Simulation summary

In the lab, TiGe2 (Fddd) shows a volume of 15.97 Å³/atom (diffraction). r²SCAN+D3(BJ) predicts that TiGe2 (titanium digermanide) (space group Immm) has an average volume per atom of 16 Å3/atom.
MACE-MPA-0 (machine-learned potential) gives ordered CuS0.5Te0.5 (space group Cm) (remark: doubtful) a G_VRH of 11.90 GPa, a VRH-averaged elastic modulus E of 33.45 GPa, a highest zone-center phonon frequency of the computed cell of 289.3 cm-1, a VRH Poisson's ratio of 0.406, a longitudinal sound velocity vl (polycrystalline) of 3.674 km/s and a shear sound speed (polycrystalline) of 1.460 km/s.
GLLB-SC predicts that a two-dimensional crystal of PbSnO2 (+3.2% biaxial strain in its plane) has a me* of 0.58 m₀.
r²SCAN+rVV10 gives Fe5Co3 (space group Im-3m) an electronic density of states near the Fermi level (within about 0.2 eV) of 0.234 states/eV per atom, an electron spin polarization in an energy window around EF of 11.75 % and a maximum local spin moment of 2.853 Bohr magnetons.
DFT-PBE predicts that LuPb2AsSe6 (space group P4/mmm) has an electronic density of states near the Fermi level (within about 0.2 eV) of 0.698 states/eV per atom.
PBE+D3(BJ) predicts that demicheleite-(Br) (bismuth sulfide bromide) (+3% biaxial strain in the (100) plane, other dimensions held) has an average nearest-neighbor distance of 2.761 Å, a minimum distance from Bi to its nearest neighbors of 2.615 Å and a longest Bi bond length in the first coordination shell of 3.052 Å.
DFT-PBE predicts that Mn6Pt5Cu (space group Pmmm) has a net spin moment of 2.1 μB per atom.
HSE06@PBE predicts that ordered Mg0.25Cd0.5Zn0.25O (space group P3m1) (-0.5% biaxial strain in the (11-20) plane) has a theoretical bandgap energy of 1.8 eV.
vdW-DF-C09 gives Fe6AgNi (space group P-6m2) (remark: doubtful: it includes the strain energy of another functional's geometry) a formation energy of 0.3 eV/atom.
DFT-PBEsol predicts that Tl3SbS3 (space group R3m) (+2.25% uniaxial strain along [11-20], other dimensions held) has a lowest zone-center optical phonon frequency (negative if imaginary) of 29.45 cm-1.
rev-vdW-DF2 gives Mn2Sb2O5 (space group P-3m1) an average volume per atom of 14 Å3/atom.
DFT-PBEsol predicts that fluorite-type MgF2 (space group Fm-3m) has a hole conductivity effective mass (directional harmonic mean) of 1.957 m₀.
PET-OMAD-S (machine-learned potential) gives Ga5AlN5P (space group P3m1) (remark: without LO-TO splitting) a top zone-centre optical mode of 750 cm-1.
AM05 gives ScAlBN3 (space group P3m1) (remark: doubtful) a hole conductivity effective mass (directional harmonic mean) of 1.436 m₀.
GW (G0W0 from PBEsol) predicts that tetragonal perovskite potassium niobium oxide has a theoretical bandgap energy of 2.9 eV.
MS2 predicts that Ba2BiTaO6 (space group P4/mmm) has an electronic density of states near the Fermi level (within about 0.2 eV) of 0.101 states/eV per atom.
DFT-PBE gives In4S3Se3 (space group R32) (-1.2% biaxial strain in the (10-10) plane) an elastic strain energy of 1.830 meV/atom and an avg. in-plane stress (+ = tension) of -0.993 GPa.
DFT-PBE gives Ta3GeS4O (space group P-6m2) an average volume per atom of 19 Å3/atom.
revTPSS predicts that CsLiTaNbO6 (space group R3m) has a theoretical bandgap energy of 2.9 eV.
rev-vdW-DF2 gives ordered SnTe0.5Se0.5 (space group P4/mmm) a mass per unit volume of 6.153 g/cc, an average nearest-neighbor distance of 3.105 Å, a cell parameter a of 4.392 Å, a unit-cell edge length c of 6.213 Å and a ⟨dNN⟩ (Sn site, 6-fold coordination) of 3.106 Å.
Experimentally, VAsO5 (P21/c) has a = 6.334, b = 8.283 Å (single crystal, 298 K, single-crystal X-ray diffraction, on the paper's own axes). PBE+U gives VAsO5 (vanadyl arsenate) (space group P21/c) a cell parameter a of 6.447 Å, a unit-cell edge length b of 9.347 Å, a unit-cell edge length c of 9.112 Å and a conventional-cell β of 135.0 degrees.
DFT (LDA) gives ordered Sr0.5Ca0.5HfO3 (space group I-42m) an average volume per atom of 13 Å3/atom.
PET-OMat-S (machine-learned potential) gives K2AgSbBr6 (space group Fm-3m) an average volume per atom of 36 Å3/atom.
Experimentally, ZnO (wurtzite, P63mc) has an electron mass of 0.24 m_e. DFT (r2SCAN) predicts that ZnO (zinc(II) oxide) (space group P63mc) has a me* of 0.18 m₀.
GFN1-xTB (tight binding) gives Si5C3Ge2 (space group Imm2) (remark: doubtful: it relaxed to a cell whose proportions differ from the given one's by over 8%) a theoretical bandgap energy of 0.0 eV.
PBE+D3(BJ) gives In5GaSbBi5 (space group Pmm2) a longest Bi bond length in the first coordination shell of 3.134 Å.
DFT-PBEsol gives Cs2SnBrClI4 (space group I4mm) an average volume per atom of 40 Å3/atom.
PET-OMat-S (machine-learned potential) gives NiAg2Cu4 (space group I4mm) a formation energy of 0.1 eV/atom.
r²SCAN+rVV10 gives brucite-type H2NiO2 (started as C2/m) a G_VRH of 47.84 GPa, a VRH-averaged elastic modulus E of 119.1 GPa, a C11 of 195.8 GPa, a C12 of 80.51 GPa, a C13 of 34.59 GPa and a C33 of 86.80 GPa.
DFT-PBE gives LiRuIn2 (space group Fm-3m) (+4.5% biaxial strain in the (110) plane) a lowest zone-center optical phonon frequency (negative if imaginary) of 86.16 cm-1.
DFT-PBE predicts that ordered GaP0.5As0.25Sb0.25 (space group Pmm2) (remark: doubtful: the gap is so narrow that the bands may be inverted) has a me* of 0.03 m₀.
DFT-PBE predicts that ZrTi2N2O (space group I4mm) has an electronic density of states near the Fermi level (within about 0.2 eV) of 0.524 states/eV per atom.